First-principles data

orthorhombic GaHf2Zn2 (space group Cmmm); HSE12+SOC; theoretical band gap: 0.00 eV
monoclinic ordered PbS0.2Te0.8 (space group C2/m); GGA-PBEsol; theoretical largest energy gap near the Fermi level: 0.521 eV; theoretical HOMO-LUMO gap: 0.521 eV
monoclinic ordered Zr0.5Ti0.5S2 (space group P2/m), isolated sheet, 2 layers; r2SCAN+D3(BJ); electron effective mass: 0.51 m₀
Al7P5As2 (space group R3m), neutral As vacancy (site 1 of 2), 56-atom cell, from the pure elements; HSE (remark: doubtful: it includes the strain energy of another functional's geometry); E_form: 4.21 eV
Mg2Sc2Pd5Pt7 (space group I-42m); MACE-MPA-0 (machine-learned potential); heat of formation: -0.77 eV per atom
rhombohedral Al7AsP2Sb4 (space group R3m), tin incorporated on the antimony sublattice (Sn_Sb) (site 1 of 4), 1 in 16; r2SCAN+D3(BJ) (remark: doubtful: it includes the strain energy of another functional's geometry); energy of substitution: 1.21 eV
trigonal Ca2RaSb2 (space group P-3m1); N12; elastic modulus C33: 42.78 GPa; elastic modulus C44: 22.03 GPa; ν_VRH: 0.265; polycrystalline longitudinal sound velocity: 3.332 km s⁻¹; polycrystalline shear wave velocity: 1.885 km s⁻¹; elastic Debye temperature θD: 183.5 K
rhombohedral AlPd6 (space group R-3); HSE; theoretical band gap: 0.00 eV
HfTiAuCu (space group P4mm), (110) surface, 4.6 Å film; DFT-LDA (remark: doubtful: it includes the strain energy of another functional's geometry); γ_surf: 2.18 J/m^2
monoclinic FeMnNi4Pt2 (space group C2/m), zinc incorporated on the iron sublattice (Zn_Fe), 1 in 4; SevenNet-l3i5 (machine-learned potential); energy of substitution: -0.43 eV
tetragonal B2NP (space group P-4m2); TPSS; hole eff. mass (directional harmonic avg.): 0.319 m₀
monoclinic Sc7Y3 (space group C2/m), (010) face, 7.0 Å film; HSE (remark: doubtful: it includes the strain energy of another functional's geometry); γ_surf: 1.08 J/m^2
cubic AgBaPdSr (space group F-43m); r²SCAN; volume per atom: 29.5 Å³ per atom
monoclinic AgInMg2S4 (space group Cm), (010) face, 10.1 Å film; HSE; electron affinity (EA): 3.89 eV
tetragonal AlO6TaZr (space group P4_2nm); MS0 (remark: doubtful: it includes the strain energy of another functional's geometry); heat of formation: -3.24 eV per atom
monoclinic HfN4O6Ti5 (space group Cm), silicon incorporated on the nitrogen sublattice (Si_N) (site 1 of 4), 1 in 12; HISS (remark: doubtful); theoretical largest energy gap near the Fermi level: 1.708 eV
tetragonal Mn4PbSc4Si3 (space group I4mm); r2SCAN+rVV10; volume per atom: 18.2 Å³ per atom
tetragonal Ir3Ru2Zn (space group P4/mmm), manganese incorporated on the ruthenium sublattice (Mn_Ru), 12.5% Mn; GGA-PBEsol; electronic density of states near the Fermi level (within about 0.4 eV): 0.809 states/eV per atom; spin polarisation in the vicinity of the Fermi level: 3.21 %; total magnetization of the cell: 1.256 Bohr magnetons; highest spin moment of any atom: 1.961 Bohr magnetons
trigonal Ir3Si2 (space group P-3m1), copper incorporated on the iridium sublattice (Cu_Ir) (11-fold site), 1 in 18; DFT-LDA (remark: doubtful: it includes the strain energy of another functional's geometry); energy of substitution: 1.49 eV
orthorhombic Al4Ir3Ru3Ti2 (space group Imm2), rhodium incorporated on the iridium sublattice (Rh_Ir) (next to 6 Al, 4 Ir, 2 Ru and 2 Ti), 1 in 6; OFR2 (remark: doubtful: it includes the strain energy of another functional's geometry); energy of substitution: -0.08 eV
Fe4Si5Ge3 (space group C2); TPSSh; volume per atom: 14.9 Å³ per atom
rhombohedral Al3Mg2Rh (space group R-3m), cobalt incorporated on the rhodium sublattice (Co_Rh), 1 in 4; optB86b-vdW (remark: doubtful: it includes the strain energy of another functional's geometry); energy of substitution: 1.31 eV
monoclinic Ag3Br3Cl2 (space group Cm); HSE (remark: doubtful: it includes the strain energy of another functional's geometry); heat of formation: -0.37 eV per atom
orthorhombic PtSSi (space group Pca2_1); PET-OMAD-S (machine-learned potential); volume per atom: 16.0 Å³ per atom
IrInO4 (space group P2/c), (001) surface, 5.3 Å film; LDA (VWN); electronic density of states near the Fermi level (within about 0.2 eV): 0.652 states/eV per atom
KMnSbI6 (space group P312), neutral Sb-on-I antisite, 27-atom cell; GGA-PBEsol; greatest distance moved by any host atom: 0.461 Å
Rb2NaTlF6 (space group Fm-3m), Pb substituting for Tl, 1 in 4; r²SCAN; total magnetization of the cell: 1 Bohr magnetons; highest spin moment of any atom: 0.236 Bohr magnetons
tetragonal Fe5Si4W (space group P4/mmm); MACE-MPA-0 (machine-learned potential); heat of formation: -0.40 eV per atom
AuCu I, chromium incorporated on the gold sublattice (Cr_Au), 1 in 16; GGA-PBEsol; a: 2.817 Å; lattice constant c: 3.559 Å; mean dopant-site bond length (CN = 12): 2.693 Å; atomic volume change ΔΩ/Ω0: -0.528 %
four-layer hexagonal barium ruthenium trioxide; SevenNet-l3i5 (machine-learned potential); volume per atom: 14.1 Å³ per atom [experimental value: BaRuO3 (R-3m): volume = 13.78 Å³/atom (diffraction)]
tetragonal Al6IrLa (space group P4/mmm), neutral aluminum self-interstitial (Al_i), 32-atom cell; r²SCAN; electronic density of states near the Fermi level (within about 0.4 eV): 0.304 states/eV per atom
rhombohedral GaGeSe (space group R-3m); rVV10; theoretical band gap: 0.00 eV